Computed values

Formula & Symmetry & System & experiment & Theory & Remark & top zone-centre optical mode [1/cm] \\
\hline
MoCo₂Al intermetallic & Fm3̄m & - & - & LDA & without LO-TO splitting & 336 \\
Ti₃Mo₃Al₂C₄ (titanium molybdenum aluminum carbide) & P3m1 & - & - & PET-OMat-S (machine-learned potential) & without LO-TO splitting & 653 \\
ScSbO₄ & Cmmm & sheared by +5.4% between the [001] and [010] axes & - & PBE & without LO-TO splitting & 731 \\
ordered Hf₀.₅Zr₀.₅S₂ & P3̄m1 & pressure: 4 GPa & - & PBE+D3(BJ) & without LO-TO splitting & 363 \\
GeC & P6₃/mmc & pressure: 2 GPa & - & rev-vdW-DF2 & without LO-TO splitting & 855 \\
trigonal Te & - & biaxially strained by -2.4% in the (0001) plane, cell otherwise fixed & unstrained Te (hexagonal (trigonal) tellurium, P3121): highest zone-centre phonon 141.1 cm⁻¹ (Raman) & PET-OMat-S+D3(BJ) (machine-learned potential) & without LO-TO splitting & 140 \\
PtAs2O6 & P-31m & - & - & WC & without LO-TO splitting & 532 \\
Pb₂SnTiO₆ (lead tin titanium oxide) & P4/mmm & - & - & SevenNet-0 (machine-learned potential) & without LO-TO splitting & 715 \\
anatase HfO₂ & - & - & HfO2 (monoclinic, P21/c): highest zone-centre phonon 774 cm⁻¹ (highest Raman-active mode, Raman spectroscopy) & PBE & doubtful; without LO-TO splitting & 636 \\
GeWO5 & Amm2 & - & - & PET-OMat-S (machine-learned potential) & without LO-TO splitting & 848 \\
rutile GeO₂ & P4₂/mnm & under uniaxial strain of +2% in the [001] direction, other dimensions fixed & unstrained GeO2 (rutile-type, P42/mnm): highest zone-centre phonon 873 cm⁻¹ (300 K, micro-Raman spectroscopy) & PET-OMat-S+D3(BJ) (machine-learned potential) & without LO-TO splitting & 777 \\
Hf₂Au intermetallic & I4/mmm & under biaxial strain of +1.5% in the (001) plane & - & optB88-vdW & without LO-TO splitting & 160 \\